Tl2CuNiF6 (P4/mbm)
functional: a study of an altermagnet's splitting in HSE06 (with r²SCAN+rVV10's k-mesh correction)
remark: from a coarse k-mesh
HSE06-calculated average altermagnetic (AM) splitting of opposite-spin bands: 0.002 eV

Cs<sub>2</sub>PdF<sub>4</sub> (P4<sub>2</sub>/mnm)
functional: r²SCAN+rVV10
K<sub>0</sub>: 20 GPa

Sc<sub>2</sub>CO (R-3m)
functional: r²SCAN+rVV10
magnetization M: 0.00 μ_B/atom

MgMnO<sub>2</sub>(OH)<sub>2</sub> (C2/c)
functional: PBE
volume: 9.1 A^3/atom

ScPa3S4 (Pm-3m)
functional: r2SCAN
formation enthalpy: -1.80 eV per atom

ThSbTe (P4/nmm)
functional: r²SCAN+rVV10
K<sub>0</sub>: 76 GPa

Li<sub>8</sub>Hg<sub>3</sub>S<sub>6</sub> (C2)
functional: r2SCAN
magnetization M: 0.00 μ_B/atom

NaF2(BF4) (P-1)
functional: r2SCAN
magnetization M: 0.00 μ_B/atom

bismuth(III) chloride (R-3)
functional: r²SCAN+D4
magnetization M: 0.00 μ_B/atom

K<sub>12</sub>Fe<sub>24</sub>O<sub>41</sub> (Cm)
functional: r²SCAN+U
remark: the magnetic order is undecided
magnetization M: 0.26 μ_B/atom

TlBiCl4 (C2/c)
functional: PBE
volume: 34.6 A^3/atom

ordered Sr<sub>0.5</sub>Ca<sub>0.5</sub>O (Fd-3m)
functional: r²SCAN+rVV10
volume: 15.3 A^3/atom

Cs3BP2 (R-3m)
functional: G0W0 from r²SCAN
computed direct–fundamental quasiparticle gap difference (G₀W₀, electron–hole interaction neglected): 0.07 eV

SrPb<sub>3</sub> (P6<sub>3</sub>/mmc)
functional: LDA
magnetization M: 0.00 μ_B/atom

Ti<sub>3</sub>FeCo<sub>2</sub> (P-3m1)
functional: r2SCAN
G: 90 GPa
elastic modulus (E): 226 GPa

KNa<sub>2</sub>In<sub>2</sub>Bi<sub>3</sub> (Cmcm)
functional: r²SCAN+rVV10
volume: 32.4 A^3/atom

Sm(OH)<sub>2</sub>Br (P2<sub>1</sub>/m)
functional: vdW-DF-cx
remark: 4f moments left out
magnetization M: 0.00 μ_B/atom

CrReO4F2 (P1)
functional: r²SCAN+U
computed smallest valence-to-conduction band separation at the same k-point: 2.10 eV

LaV<sub>2</sub>Ru<sub>2</sub>Be (Cmcm)
functional: r²SCAN+rVV10
density: 7.92 g/cm³
ΔE vs. competing phases: 41 meV per atom
cohesive energy E<sub>c</sub>: 5.57 eV per atom
total density of states (TDOS) at E<sub>F</sub>: 0.35 per eV per atom

211 MAX phase chromium aluminium carbide
functional: PBEsol
volume: 10.8 A^3/atom

CuNi<sub>4</sub>O<sub>5</sub> (I4/m)
functional: r²SCAN+U
magnetization M: 0.90 μ_B/atom

Sc<sub>2</sub>CrO<sub>5</sub> (Imm2)
functional: r²SCAN+U
computed energy gap: 0.34 eV

LaAc<sub>3</sub>Fe<sub>4</sub>O<sub>12</sub> (Im-3)
functional: r²SCAN+U
magnetization M: 0.00 μ_B/atom

CsPSO<sub>6</sub> (P2<sub>1</sub>/m), temperature: 300
functional: r²SCAN+rVV10
4-phonon to total scattering rate ratio for heat-carrying modes (phonon BTE, r2SCAN, 300 K): 18 %
phonon mean free path at which the normalized cumulative κ<sub>L</sub> reaches 0.5 (BTE with r2SCAN, T = 300 K): 4.8 nm

KLuMg<sub>2</sub>Pb<sub>2</sub> (P4/nmm)
functional: r2SCAN
magnetization M: 0.00 μ_B/atom

Li<sub>3</sub>V<sub>3</sub>O<sub>8</sub> (C2)
functional: r2SCAN
volume: 10.0 A^3/atom

Ca<sub>2</sub>YSbO<sub>6</sub> (C2/m)
functional: r²SCANh
computed energy gap: 5.56 eV

AlB2-type scandium diboride
functional: r2SCAN
volume: 10.1 A^3/atom
observed: volume = 10.08 Å³/atom (diffraction)

ordered Hf<sub>0.5</sub>Zr<sub>0.5</sub>V<sub>2</sub> (F-43m)
functional: PBEsol
formation enthalpy: 0.04 eV per atom

K2Pd3S4 (Fmmm)
functional: r2SCAN
volume: 23.5 A^3/atom

HgCd(SCN)4 (I-4)
functional: r2SCAN
K<sub>0</sub>: 9 GPa

Mg<sub>5</sub>Pb (R3)
functional: r2SCAN
density: 3.78 g/cm³
ΔE vs. competing phases: 81 meV per atom
cohesive energy E<sub>c</sub>: 1.90 eV per atom
total density of states (TDOS) at E<sub>F</sub>: 0.37 per eV per atom